crystal; space group; system; method; remark; result; measured
SrAg2Si2; I4/mmm; -; PET-OMAD-S (machine-learned potential); -; atomic volume 19.5 Å3/atom; volume = 20.11 Å³/atom (diffraction)
BPt4U; P6/mmm; +1% biaxial strain in the (11-20) plane; r2SCAN meta-GGA; doubtful; average of the two in-plane principal stresses (tension taken as positive) 2.958 GPa; -
triclinic CaGe2O5; -; at 3 GPa; HSE06 hybrid DFT; -; "a-axis lattice constant 5.383 angstrom; cell length b 5.513 angstrom; length of lattice vector c 6.841 angstrom; volumetric mass density 4.935 g/cm3; average nearest-neighbor distance ⟨d_NN⟩ 1.827 angstrom; maximum first-shell bond length around germanium 1.957 angstrom"; "CaGe2O5 (P-1): c = 6.862 Å (powder X-ray diffraction, on the paper's own axes); CaGe2O5 (phase not stated) at ambient pressure: density = 4.86 g/cm³"
9R-zinc(II) sulfide; R3m; -; r2SCAN meta-GGA; -; elastic Debye temperature θ_D 361.4 K; ZnS (cubic, F-43m): Debye temperature = 315 K (300 K)
Ti2GaC MAX phase; P63/mmc; +1.5% biaxial strain in the (11-20) plane; DFT (PBEsol); -; atomic volume 13.7 Å3/atom; -
TaPCl; Cm; +2% biaxial strain in the (001) plane; r2SCAN+D3(BJ); -; "a-axis lattice constant 16.67 angstrom; cell length b 3.389 angstrom; length of lattice vector c 6.488 angstrom; volumetric mass density 7.078 g/cm3; average nearest-neighbor distance ⟨d_NN⟩ 2.428 angstrom; min. Ta–1NN distance 2.426 angstrom"; -
CsTlIn2ICl3; P1; P1 order with 45% unlike pairs; r2SCAN meta-GGA; -; electron band mass 0.93 m0; -
Ga2SeTe2; R-3m; -; rVV10; without LO-TO splitting; highest optical phonon frequency at Γ 160 cm⁻¹; -